First-principles data

TaZrCN (Pmm2)
functional: r²SCAN
V/N: 12 Å3/atom

BeZn4SSe4 (R3m)
functional: PET-OMat-S (machine-learned potential)
V/N: 22 Å3/atom

ordered InAs0.4Sb0.6 (Imm2), (001) biaxial strain, ε = -1.5%
functional: r2SCAN+D4
V/N: 32 Å3/atom

CsAu (Fm-3m)
functional: LDA
V/N: 41 Å3/atom
measured: CsAu (Pm-3m): volume 38.60 Å³/atom (293 K, diffraction)

MgCdSSe (Pmm2)
functional: BEEF-vdW
V/N: 27 Å3/atom

ordered Si0.5Sn0.5 (R-3m), -0.5% strain applied along the [0001] axis
functional: r²SCAN
V/N: 27 Å3/atom

Sr2CaInC (P4/mmm)
functional: HSE12s
V/N: 31 Å3/atom

ordered CdS0.4Se0.4Te0.2 (Imm2)
functional: r2SCAN+rVV10
V/N: 28 Å3/atom

V2Al2Zn (P-1)
functional: r²SCAN
V/N: 14 Å3/atom

PtAg8 (I4/mmm)
functional: WC
V/N: 17 Å3/atom

ordered CsLaS0.5Se1.5 (P3m1)
functional: r²SCAN
V/N: 35 Å3/atom

rock-salt ZrN (Fm-3m), +0.8% biaxial strain in the (110) plane
functional: PBEsol
V/N: 12 Å3/atom
measured: unstrained ZrN (Fm-3m): volume 11.99 Å³/atom (diffraction)